DFT results

Compound, Space group, System, Method, Remark, Result, experimental value
SnSi₁₃, R3, "B_Si defect (site 4 of 5), site fraction 1/26", LAK, doubtful: it includes the strain energy of another functional's geometry, substitution energy E_sub 1.13 eV, -
LaSO, Cmce, "(110) face, 5.4 Å slab", GGA-PBE, -, valence band maximum below the vacuum level 3.84 eV, -
CdGeP₂, R3m, "(112̄0) face, 4.0 Å slab", GGA-PBEsol, -, electron affinity 4.38 eV, "CdGeP2 (chalcopyrite, I-42d): electron affinity 3.98 eV"
PdPtSbBi, P3m1, -, GGA-PBEsol, -, volume per atom 21.4 Å³/atom, -
ZrSi₂, Cmcm, "(001) face, 9.1 Å slab", GGA-PBEsol, -, E_vac − E_F 4.39 eV, ZrSi2 (Cmcm): work function 4.1 eV
Y₂Sc₃InN₆, Pm, -, r²SCAN, -, volume per atom 14.9 Å³/atom, -
LaIn3, Pm-3m, "neutral H interstitial, 32-atom cell", SCAN, -, density of states within about 0.4 eV of the Fermi energy 0.427 states/eV per atom, -
NbN, -, "(112̄0)-oriented film, with a thickness of about 8 Å", GGA-PBEsol, -, E_vac − E_F 4.00 eV, -
GeSnSiN₄, Pm, -, SevenNet-l3i5+D3(BJ) (machine-learned potential), -, G_Hill 51.76 GPa; polycrystalline Young's modulus (Hill) 140.4 GPa; ω_max(Γ) of the simulation cell 956.3 cm^-1; ΔH_mix relative to GeSi₂N₄ (Pm) and GeSn₂N₄ (Pm) 38.77 meV atom⁻¹, -
RhF3, R-3c, "(11-20) surface, 12.2 Å film", GGA-PBEsol, doubtful: the gap is so narrow that the bands may be crossed or inverted, computed VBM–CBM gap 0.06 eV, -
CsCl-type LaZn, -, "Al_Zn defect, site fraction 1/16", GGA-PBE, -, a-axis lattice constant 3.765 Å; mean dopant–neighbour distance over the 8 closest atoms 3.269 Å; change in cell volume per atom 0.164 %, -
ordered GaTe₀.₅Se₀.₅, Cm, -, PBE+D3(BJ), -, formation enthalpy -0.43 eV/atom, -
monoclinic HfO2, P21/c, "(010) surface, 5.2 Å film", HSE06@PBE, -, computed minimum vertical band gap 3.457 eV, "bulk HfO2 (monoclinic, P21/c): smallest direct gap 5.61 eV (powder, 300 K, diffuse reflectance)"
Ba₃SrH₆N₂Se₁₂, P6̄, -, r²SCAN, -, electron band mass 0.49 m₀, -
MgZn₂S₂Se, P3m1, "Mgᵢ⁰ defect, (0001) biaxial strain ε = +1.5% (indexed on the ordered crystal's axes), 24 atoms per cell, elemental reference states", GGA-PBEsol, doubtful: it includes the strain energy of another functional's geometry, E_form 1.14 eV, -
MnP-type PdSi, Pnma, "(001) surface, 9.1 Å film", SevenNet-l3i5 (machine-learned potential), -, surface energy 1.21 J/m², -
ordered PbS₀.₆Se₀.₄, R3̄m, "(112̄0) face, 8.5 Å slab", GGA-PBE, -, electron affinity 3.45 eV, -
ε-FeSi-type NiSi, -, "Pt_Ni defect, site fraction 1/16", optB88-vdW, -, density of states within about 0.4 eV of the Fermi energy 0.366 states/eV per atom, -
ZnSiSb₂, R3m, "Ag_Zn defect, site fraction 1/7", PBE+D3(BJ), -, density of states within about 0.4 eV of the Fermi energy 0.272 states/eV per atom, -
cubic Cu₃N, -, "C_N defect, site fraction 1/8", GGA-PBEsol, -, a-axis lattice constant 3.774 Å; mean dopant–neighbour distance over the 6 closest atoms 1.880 Å; change in cell volume per atom 0.089 %, -
CdPd15Si8, Cm, -, GGA-PBE, -, density of states within about 0.4 eV of the Fermi energy 0.239 states/eV per atom, -
Zr₃WRu₂Si₃, Amm2, "(010) face, 11.9 Å slab", GGA-PBE, -, surface energy 2.47 J/m², -
β-MoSi2, P6222, "(0001) surface, 11.0 Å film", GGA-PBEsol, -, E_vac − E_F 4.31 eV, MoSi2 (I4/mmm): work function 4.73 eV
RhAl3, Pm-3m, "(111) surface, 4.4 Å film", GGA-PBE, -, density of states within about 0.2 eV of the Fermi energy 0.356 states/eV per atom, -